Simulation summary

LDA run on SrCu2PbSb2 in P-3m1 finished: ΔHf = -0.32 eV atom⁻¹
HSE06 run on CoNi3 in I4/mmm finished: magnetic moment = 1.07 μB/atom [measured: CoNi3 (alloy, Fm-3m): saturation moment per atom 0.9625 μB (magnetic induction)]
PBEsol+SOC run on Mn2Fe5In in I4/mmm finished: magnetic moment = 1.46 μB/atom
WC run on ReNiSn in F-43m, at the lattice parameters of MnNiSn finished: electronic density of states near the Fermi level (within about 0.2 eV) = 1.373 states/eV per atom, mean magnitude of the group velocity on the Fermi surface = 2.015 10⁵ m/s, spin polarization near EF = -39.55 %, largest atomic spin magnetic moment = 1.278 Bohr magnetons